[G0W0@HSE06] orthorhombic GaLaO₃, start: HSE06: least direct gap by G0W0 from HSE06 = 6.68 eV, excess of the least direct gap over the band gap by G0W0 from HSE06 = 0.11 eV; vs lab value: band gap 4.4 eV
[G0W0@HSE06] tetragonal RuBa₃O₇ in P4/mbm, No. 127, start: HSE06: least direct gap by G0W0 from HSE06 = 0.50 eV, excess of the least direct gap over the band gap by G0W0 from HSE06 = 0.09 eV
[G0W0@HSE06] tetragonal SnIn₂CdAs₄ in I4̄2m, No. 121, start: HSE06: least direct gap by G0W0 from HSE06 = 0.60 eV, excess of the least direct gap over the band gap by G0W0 from HSE06 = 0.00 eV
[G0W0@HSE06] CaFe2O4-type Dy₂BaO₄, start: HSE06 (remark: 4f levels left out): least direct gap by G0W0 from HSE06 = 5.82 eV, excess of the least direct gap over the band gap by G0W0 from HSE06 = 0.00 eV
[G0W0@HSE06] tetragonal SnAlAgSe₄ in I4̄, No. 82, start: HSE06: least direct gap by G0W0 from HSE06 = 2.59 eV, excess of the least direct gap over the band gap by G0W0 from HSE06 = 0.00 eV
[G0W0@HSE06] HgCdTeSe in R3m, start: HSE06: least direct gap by G0W0 from HSE06 = 0.59 eV, excess of the least direct gap over the band gap by G0W0 from HSE06 = 0.00 eV
[G0W0@HSE06] CdSnSbAs in Cc, start: HSE06: least direct gap by G0W0 from HSE06 = 0.16 eV, excess of the least direct gap over the band gap by G0W0 from HSE06 = 0.00 eV
[G0W0@HSE06] cubic SnPtTe in P2₁3, No. 198, start: HSE06: least direct gap by G0W0 from HSE06 = 0.68 eV, excess of the least direct gap over the band gap by G0W0 from HSE06 = 0.28 eV
[G0W0@HSE06] orthorhombic Bi₂Ag₄O₅ in Pnna, No. 52, start: HSE06: least direct gap by G0W0 from HSE06 = 3.20 eV, excess of the least direct gap over the band gap by G0W0 from HSE06 = 0.07 eV
[G0W0@HSE06] tetragonal MgAg₂GeSe₄ in I4̄, No. 82, start: HSE06: least direct gap by G0W0 from HSE06 = 1.98 eV, excess of the least direct gap over the band gap by G0W0 from HSE06 = 0.00 eV
[G0W0@HSE06] GeSb4Se7 in P-3m1, start: HSE06: least direct gap by G0W0 from HSE06 = 0.52 eV, excess of the least direct gap over the band gap by G0W0 from HSE06 = 0.00 eV
[G0W0@HSE06] half-Heusler SnPtTi, start: HSE06: least direct gap by G0W0 from HSE06 = 1.86 eV, excess of the least direct gap over the band gap by G0W0 from HSE06 = 0.67 eV
[G0W0@HSE06] tetragonal SnCdCuAgTe₄ in I4̄, No. 82, start: HSE06: least direct gap by G0W0 from HSE06 = 0.68 eV, excess of the least direct gap over the band gap by G0W0 from HSE06 = 0.00 eV
[G0W0@HSE06] monoclinic ZnHg₂Se₃ in Cc, No. 9, start: HSE06: least direct gap by G0W0 from HSE06 = 0.77 eV, excess of the least direct gap over the band gap by G0W0 from HSE06 = 0.00 eV
[G0W0@HSE06] orthorhombic HgAg₂SI₂ in Cmc2₁, No. 36, start: HSE06: least direct gap by G0W0 from HSE06 = 2.93 eV, excess of the least direct gap over the band gap by G0W0 from HSE06 = 0.00 eV
[G0W0@HSE06] rhombohedral Al₈TiC₇ in R3̄m, No. 166, start: HSE06: least direct gap by G0W0 from HSE06 = 1.06 eV, excess of the least direct gap over the band gap by G0W0 from HSE06 = 0.58 eV
[G0W0@HSE06] monoclinic SiSe in C2/m, No. 12, start: HSE06: least direct gap by G0W0 from HSE06 = 1.32 eV, excess of the least direct gap over the band gap by G0W0 from HSE06 = 0.33 eV
[G0W0@HSE06] tetragonal GaCd₂CuSe₄ in I4̄2m, No. 121, start: HSE06: least direct gap by G0W0 from HSE06 = 1.29 eV, excess of the least direct gap over the band gap by G0W0 from HSE06 = 0.00 eV
[G0W0@HSE06] Ag3PO4 in P-43n, start: HSE06: least direct gap by G0W0 from HSE06 = 2.87 eV, excess of the least direct gap over the band gap by G0W0 from HSE06 = 0.14 eV
[G0W0@HSE06] monoclinic Sb₄Te₃Se₃ in Cm, No. 8, start: HSE06: least direct gap by G0W0 from HSE06 = 0.37 eV, excess of the least direct gap over the band gap by G0W0 from HSE06 = 0.00 eV